{"formula": "KNaCo4Se4", "sg": "C2/m, #12", "xc": "SevenNet-l3i5 (machine-learned potential)", "lowest optical phonon frequency at Γ (imaginary shown as negative) [cm-1]": 11.89}
{"formula": "CrMn3P4O16", "sg": "Pm", "xc": "r2SCAN", "net spin moment [μB per atom]": 0.62}
{"formula": "GeSi3O8", "sg": "Immm", "case": "+2.25% biaxial strain in the (001) plane", "xc": "PBE", "energy relative to the unstrained structure [meV atom⁻¹]": 18.79, "average in-plane stress (tensile positive) [GPa]": 14.98}
{"formula": "PbCd2I6", "sg": "R3m, #160", "xc": "MACE-MPA-0+D3(BJ) (machine-learned potential)", "remark": "without LO-TO splitting", "highest-frequency Γ mode without LO–TO splitting [cm-1]": 143}
{"formula": "MgZnO2", "sg": "P3m1", "case": "+1% biaxial strain in the (0001) plane, other dimensions held", "xc": "PW91", "average electron effective mass [m_0]": 0.25}
{"formula": "Sn3GeSi2N8", "sg": "Pm, #6", "case": "+2.4% (001) biaxial strain", "xc": "PBEsol", "remark": "doubtful", "reciprocal of the direction-averaged inverse hole effective mass [m_0]": 1.635}
{"formula": "ZrSSe", "case": "nanosheet, biaxially strained in plane by +1%", "xc": "PBE", "remark": "doubtful", "IP [eV]": 6.03}
{"formula": "Mo3WS8", "sg": "Pmm2, #25", "case": "+0.8% (010) biaxial strain", "xc": "HSE06@PBE", "calculated smallest direct gap [eV]": 1.965}
{"formula": "InGaAlSb3", "sg": "Imm2", "case": "+1% uniaxial strain along [001]", "xc": "HSE06@PBE", "calculated energy band gap [eV]": 0.86}
{"formula": "scandium orthoaluminate", "sg": "R32, #155", "xc": "SevenNet-l3i5 (machine-learned potential)", "remark": "without LO-TO splitting", "highest-frequency Γ mode without LO–TO splitting [cm-1]": 670}
{"formula": "ZrAlB4", "sg": "Pmmm, #47", "case": "+2% biaxial strain parallel to (001), zero out-of-plane strain", "xc": "PBE", "remark": "without LO-TO splitting", "highest-frequency Γ mode without LO–TO splitting [cm-1]": 909}
{"formula": "Sr2Ga3Al5", "sg": "P2, #3", "case": "at p = 3 GPa", "xc": "PBE+D3(BJ)", "V/N [Å³ per atom]": 20.2}
{"formula": "NbMoS2Se2", "sg": "Pm, #6", "xc": "optB88-vdW", "density of electronic states g(E) within roughly 0.2 eV on either side of the Fermi level [states/eV per atom]": 0.592}
{"formula": "Zr4S7Se", "sg": "R3m, #160", "xc": "PBE", "mass per unit volume [g/cm3]": 3.804, "mean NN distance [Å]": 2.585, "lattice constant a [Å]": 7.470, "unit-cell parameter c [Å]": 18.11, "mean distance d_avg of the 6 nearest atoms from the Zr site [Å]": 2.593}
{"formula": "MgSiPAs", "sg": "R3m, #160", "case": "-3% (0001) biaxial strain", "xc": "AM05", "density of electronic states g(E) within roughly 0.2 eV on either side of the Fermi level [states/eV per atom]": 0.400, "Fermi-surface average of v_F [10⁵ m/s]": 4.054}
{"formula": "Zr3Si5C8", "sg": "P3m1, #156", "case": "+2% [0001] uniaxial strain", "xc": "PBE", "lattice constant a [Å]": 3.247, "unit-cell parameter c [Å]": 22.47, "mass per unit volume [g/cm3]": 4.130, "mean NN distance [Å]": 1.972, "minimum first-shell distance around C [Å]": 1.890, "longest C bond length in the first coordination shell [Å]": 2.123}
{"formula": "Sc2SeTe2", "case": "nanosheet, uniaxial ΔL/L_0 = +3% along the in-plane direction orthogonal to a shortest lattice vector", "xc": "r2SCAN", "CBM depth below vacuum [eV]": 4.67}
{"formula": "In2GaAl5N8", "sg": "P3m1, #156", "case": "+1.6% (0001) biaxial strain", "xc": "LAK", "reciprocal of the direction-averaged inverse hole effective mass [m_0]": 0.880}
{"formula": "sodium metaniobate", "sg": "R3m, #160", "xc": "WC", "calculated smallest direct gap [eV]": 3.268, "measured": "NaNbO3 (Pbcm): smallest direct gap = 4.45 eV (295 K, spectroscopic ellipsometry)"}
{"formula": "t-hafnium dioxide", "xc": "PBE", "calculated energy band gap [eV]": 4.59, "measured": "HfO2 (amorphous): band gap = 5.7 eV (electron energy loss spectroscopy)"}
{"formula": "Re13FeB6", "sg": "P3m1, #156", "xc": "PBE", "net spin moment [μB per atom]": 0.05}
{"formula": "TiNbSi2", "sg": "Pmmm", "case": "+1.5% uniaxial strain along [010]", "xc": "LDA", "density of electronic states g(E) within roughly 0.2 eV on either side of the Fermi level [states/eV per atom]": 0.596, "Fermi-surface average of v_F [10⁵ m/s]": 4.541, "energy relative to the unstrained structure [meV atom⁻¹]": 1.314, "σ (uniaxial, tension positive) [GPa]": 1.825}
{"formula": "InAlN2", "sg": "P-6m2", "case": "at 4 GPa", "xc": "PBE", "V/N [Å³ per atom]": 12.7}
{"formula": "Ga2SSeTe", "case": "nanosheet", "xc": "WC", "density of electronic states g(E) within roughly 0.2 eV on either side of the Fermi level [states/eV per atom]": 0.252}
{"formula": "CaLa2Se4", "sg": "I-42d, #122", "xc": "PBEsol", "lowest optical phonon frequency at Γ (imaginary shown as negative) [cm-1]": 81.79, "⟨ε_∞⟩": 9.133, "static refractive index n(0) averaged over directions": 3.022}
{"formula": "C", "case": "sheet, -0.8% biaxial strain in its plane", "xc": "SCAN", "energy relative to the unstrained structure [meV atom⁻¹]": 4.850, "average in-plane stress σ_2D (+ tensile, − compressive) [N/m]": -3.617}
{"formula": "HgPb", "sg": "P-6m2, #187", "xc": "revTPSS", "density of electronic states g(E) within roughly 0.2 eV on either side of the Fermi level [states/eV per atom]": 0.402}
{"formula": "Sc3GaN4", "sg": "P63mc, #186", "xc": "PBE", "mass per unit volume [g/cm3]": 4.140, "mean NN distance [Å]": 2.050, "lattice constant a [Å]": 7.306, "unit-cell parameter c [Å]": 4.522, "mean distance d_avg of the 4 nearest atoms from the Sc site [Å]": 2.162}
{"formula": "Co5Ag2Cu", "sg": "P3m1, #156", "xc": "EAM (force field)", "lowest optical phonon frequency at Γ (imaginary shown as negative) [cm-1]": 35.44}
{"formula": "tetragonal sodium aluminium hydride", "case": "-3% (001) biaxial strain", "xc": "PBE", "remark": "without LO-TO splitting", "highest-frequency Γ mode without LO–TO splitting [cm-1]": 1777, "measured": "unstrained NaAlH4 (I41/a): highest zone-centre phonon = 1762 cm⁻¹ (Raman)"}
{"formula": "full-Heusler CrRu2Si", "xc": "r2SCAN", "remark": "not the ground state", "largest on-site spin moment [μB]": 2.231}
{"formula": "InBP2", "sg": "P3m1, #156", "xc": "PET-OMat-S (machine-learned potential)", "V/N [Å³ per atom]": 18.1}